Q: What does DFT (PBE) give for Ta₂CN [#129] ((100) in-plane biaxial strain of +3%)?
A: The average DOS within approximately ±0.2 eV of the Fermi level is 0.403 states/eV per atom, the strain energy per atom is 32.37 meV per atom and the mean in-plane stress σ∥ (positive = tensile) is 15.01 GPa.

Task: estimate the PBE+U result for LiCoF₄ [#14] (spin-polarized, FM).
Answer: calculated band gap Eg 2.02 eV

Q: What does GW (G0W0 from PBE) give for BAlAsSb [R3m]?
A: The calculated band gap Eg is 1.22 eV.

Task: estimate the optB88-vdW result for 1T-NbSe2 [P-3m1].
Answer: formation enthalpy -0.84 eV/atom

Task: estimate the PBE+D3(BJ) result for HfVS₄ [#164] ((0001) in-plane biaxial strain of +1%).
Answer: average DOS within approximately ±0.4 eV of the Fermi level 0.407 states/eV per atom, electron spin polarization in an energy window around EF 75.62 %, largest local magnetic moment (spin contribution) 1.129 μ_B, strain energy per atom 1.920 meV per atom and mean in-plane stress σ∥ (positive = tensile) 1.601 GPa

Task: estimate the hybrid DFT (HSE06) result for a two-dimensional crystal of VSeTe.
Answer: calculated band gap Eg 0.41 eV

Q: What does MACE-MPA-0+D3(BJ) (machine-learned potential) give for 3R-MoSSe (-3% biaxial strain in (0001), no Poisson relaxation)?
A: The strain energy per atom is 34.71 meV per atom and the mean in-plane stress σ∥ (positive = tensile) is -10.68 GPa.

Task: estimate the DFT (r2SCAN) result for fluorite-type CoSi2 [Fm-3m] (+3% biaxial strain in the (001) plane, other dimensions held).
Answer: average DOS within approximately ±0.2 eV of the Fermi level 0.350 states/eV per atom and mean Fermi speed 7.451 10⁵ m/s

Q: What does DFT (PBE) give for NiSi [#59] ([010] axis strained uniaxially by +2.4%)?
A: The volume per atom is 11.7 Å³ per atom.
Experiment gives unstrained NiSi (Pnma) a volume of 12.15 Å³/atom (diffraction).

Q: What does PBE+D3(BJ) give for VMoS₂Se₂ [#187] (at p = 4.5 GPa)?
A: The net magnetic moment μ is 0.13 μ_B/atom.

Task: estimate the DFT (PBE) result for CuInTe₂ [#166].
Answer: frequency of the lowest Γ-point optical mode (negative values denote imaginary frequencies) 44.51 cm-1

Task: estimate the GFN1-xTB (tight binding) result for ordered Ge₁.₅Si₀.₅C [#156] (at p = 0.5 GPa).
Answer: calculated band gap Eg 0.00 eV

Task: estimate the DFT (LDA) result for LiZnN [F-43m] (remark: without LO-TO splitting).
Answer: ω_max(Γ) 496 cm-1

Task: estimate the SevenNet-0 (machine-learned potential) result for LaYO3 [C2/m] (-2% biaxial strain in the (001) plane).
Answer: strain energy per atom 9.198 meV per atom and mean in-plane stress σ∥ (positive = tensile) -4.889 GPa

Q: What does DFT (PBEsol) give for ordered SnHf₀.₅Zr₀.₅O₃ [#123] (lattice fixed to that of Sn₂HfTiO₆)?
A: The calculated smallest valence-to-conduction band gap at the same k-point is 1.555 eV.

Task: estimate the r2SCAN+rVV10 result for AgRu [#59].
Answer: volume per atom 15.2 Å³ per atom